Simulation summary

orthorhombic YPdGa in Pnma, No. 62 / r²SCAN / formation enthalpy: -0.9 eV atom⁻¹
Cu2ZnSiTe2S2 in C2 / Boltzmann equation in r2SCAN+rVV10 / wave-like tunneling fraction of the lattice thermal conductivity at room temperature from the Boltzmann transport equation with r2SCAN: 1.21 % / lattice thermal conductivity anisotropy ratio κ_max/κ_min at room temperature (BTE, r2SCAN): 1.08 / r2SCAN BTE phonon thermal conductivity κ_ph in the direction of poorest heat conduction at room temperature: 5.88 W/(m K) / mean ratio of phonon line width to phonon frequency at room temperature (DFT-BTE, r2SCAN): 2.10 % / average κ_lat (r2SCAN+vdW, 300 K): 6.1 W/(m K)
chalcopyrite cadmium silicon arsenide, temperature: 300, mass of: Si, mass: 56.0 / Boltzmann equation in r2SCAN+rVV10, with Si's mass set to 56 / relative coherence contribution to the lattice thermal conductivity at room temperature (BTE, r2SCAN, one element's mass changed): 1.52 % / Γ_4ph/Γ_total of heat-carrying phonons at room temperature (r2SCAN, BTE, mass of one element changed): 14.3 % / κ-weighted median phonon MFP at room temperature with mass substitution on one element (Boltzmann transport, r2SCAN meta-GGA): 209.4 nm / lattice thermal conductivity along the a axis at room temperature from the Boltzmann transport equation in r2SCAN with the atomic mass of one element changed: 7.73 W/(m K) / b-direction κ_ph at room temperature from the Peierls–Boltzmann equation at the r²SCAN level, with one element assigned a different atomic mass: 7.73 W/(m K) / r²SCAN Boltzmann transport lattice thermal conductivity κ_lat along c at room temperature with an artificial mass for one element: 7.23 W/(m K)
orthorhombic MnIrSi in Pnma, No. 62 / r²SCAN / total magnetic moment per atom: 0.0 μB/atom
defect chalcopyrite cadmium gallium selenide / r2SCAN+rVV10 / lattice thermal conductivity along the a axis at room temperature from the Boltzmann transport equation with r2SCAN: 4.49 W/(m K) / BTE-calculated b-direction phonon thermal conductivity κ_ph at room temperature in r2SCAN: 4.49 W/(m K) / r2SCAN BTE lattice thermal conductivity along c at room temperature: 5.33 W/(m K) / Λ_50 at room temperature (phonon BTE, r2SCAN): 86.5 nm / mean κ_lat at room temperature with no phonon–isotope scattering (r2SCAN phonon BTE): 4.87 W/(m K) / relative weight of four-phonon processes in the scattering of heat-conducting phonons at room temperature (r2SCAN Boltzmann transport): 9.9 %
hexagonal SrSb4O11(21-30) in P6322, No. 182 / r²SCAN / surface energy: 1.4 J/m2
4H-ZnS in P63mc / r2SCAN+rVV10 / atomic volume: 19 Å^3/atom; vs lab value: volume 19.81 Å³/atom (4-layer polytype, diffraction)
tetragonal ReNi in P4/mmm, No. 123 / r2SCAN+DMFT at 600 K with a fixed double counting, paramagnetic, with an assumed rate for phonons (remark: with mostly assumed scattering) / ρ_DMFT(600 K): 13 uOhm cm / DMFT Seebeck coefficient at 600 K: -27.8 μV K⁻¹
monoclinic MgZnPN3 in Cc, No. 9 / r2SCAN+rVV10 / atomic volume: 11 Å^3/atom
orthorhombic Mn2Ni in Pnma, No. 62 / r2SCAN+DMFT at 600 K with a fixed double counting, paramagnetic, from the conductivity under 0.5 eV / plasma energy ħω_p from σ_1(ω) below 0.5 eV in dynamical mean-field theory: 4.05 eV
rhombohedral Pd8GeTe2 in R3c, No. 161 / r²SCAN / density: 10.84 g cm⁻³ / energy above the convex hull of competing phases: 7 meV atom⁻¹ / cohesive energy (E_coh): 4.09 eV atom⁻¹ / D(E_F): 0.32 per eV per atom
orthorhombic TbDy2Pd in Pnma, No. 62 / r²SCAN (remark: 4f moments left out) / total magnetic moment per atom: 0.1 μB/atom
Rh2O3(II)-type Fe2O3 in Pbcn / HSE06, on the structure from r2SCAN+U, of the electrons alone, at long wavelengths / optical anisotropy Δn: 0.123 / refractive index (RI): 2.528; vs lab value: Fe2O3 (haematite, R-3c): size of the birefringence 0.28 (at 589 nm); Fe2O3 (hematite, R-3c): refractive index 3.22 (at 589 nm)
tetragonal Sc2BC2 in I4/mmm, No. 139, spin-orbit: if heavy / r²SCAN / electrical resistivity due to phonon scattering at room temperature in the direction of highest conductivity (r²SCAN plus any spin-orbit coupling correction): 12.26 uOhm cm / ρ_max/ρ_min over directions (r2SCAN, SOC-corrected where applicable): 2.47 / phonon contribution to the resistivity at 77 K from Ziman's formula with the r2SCAN functional and any spin-orbit coupling (SOC) correction: 0.92 uOhm cm / temperature coefficient of the phonon-limited resistivity at room temperature (r2SCAN, with any spin-orbit correction): 0.493 % per K / Drude relaxation time at room temperature: 16.1 fs / intraband plasma energy at the r2SCAN level: 3.86 eV
epsilon-iron monosilicide in P213, No. 198 / r2SCAN, at 300 K with vibrations / r2SCAN volume at room temperature including vibrational effects: 11.09 Å^3/atom
monoclinic Sr2P2S6 in P21/c, No. 14 / r²SCAN / total magnetic moment per atom: 0.0 μB/atom
orthorhombic KNiAlF6 in Imma, No. 74 / r2SCAN+U / total magnetic moment per atom: 0.0 μB/atom
trigonal GaAlN2(01-13) in P3m1, No. 156 / r2SCAN+rVV10 / surface energy: 2.9 J/m2
tetragonal MgCdZn2Te4 in I-42m, No. 121 / HSEsol, of the electrons alone, at long wavelengths / optical anisotropy Δn: 0.002 / refractive index (RI): 2.588
CdIrF6 in R-3 / r²SCAN / atomic volume: 14 Å^3/atom
tetragonal SrHfN2 in P4/nmm, No. 129 / r2SCAN+rVV10 / formation enthalpy: -1.7 eV atom⁻¹
monoclinic AgCdGaTe3 in Cm, No. 8 / r2SCAN+rVV10 / max. principal κ_L (300 K, BTE, r2SCAN): 1.88 W/(m K)
orthorhombic Sc3NiC4 in Immm, No. 71 / r²SCAN / principal plasma energy ratio ħω_p,mid/ħω_p,max: 0.82 / planar-surface α_s: 52 % / light transmittance τ_v of a layer of thickness 10 nm under daylight illumination: 45 % / plasmonic figure of merit −ε′/ε″ at 633 nm: 0.16 / reflectivity R(λ = 633 nm): 46 % / absolute reflectance anisotropy between polarizations at 633 nm: 49 points
hexagonal Hf4PdC3 in P63/mmc, No. 194 / r2SCAN+rVV10 / bulk elastic modulus: 207 GPa